First-principles data

r2SCAN+rVV10 gives Bi1 O6 Pt1 Sb1 (space group P312, trigonal) a volume of 13.2 Å³/atom.
HSEsol gives Al1 La1 N2 (space group P21/c, monoclinic) a volume of 14.3 Å³/atom.
r²SCAN gives As1 Cu1 Ga2 S2 (space group I-4m2, tetragonal) a volume of 20.0 Å³/atom.
r²SCAN gives Ti2CO (space group R-3m) a volume of 10.0 Å³/atom.
SCAN predicts that O7 Pb2 Rh2 (space group Fd-3m, cubic) has a volume of 11.9 Å³/atom.
rev-vdW-DF2 predicts that Ag1 Bi1 C2 O6 (space group R3m, rhombohedral) has a volume of 12.0 Å³/atom.
r²SCAN gives Au1 Ga1 O2 (space group R-3m, rhombohedral) a volume of 12.0 Å³/atom.
r²SCAN gives Ba1 Ho2 O5 Pt1 (space group Pnma, orthorhombic) a volume of 14.4 Å³/atom.
r²SCAN predicts that Ir4Pd4Ge (space group I4/mmm) has a volume of 14.5 Å³/atom.
r2SCAN+U predicts that Mn4 O15 Sr7 (space group P21/c, monoclinic) has a volume of 13.1 Å³/atom.
r²SCAN predicts that columbite-type MnV2O6 has a volume of 10.1 Å³/atom. As measured, MnV2O6 (C2/m) has a volume of 11.39 Å³/atom (diffraction).
r²SCAN predicts that O4 Si1 Sn1 (space group Cmcm, orthorhombic) has a volume of 11.8 Å³/atom.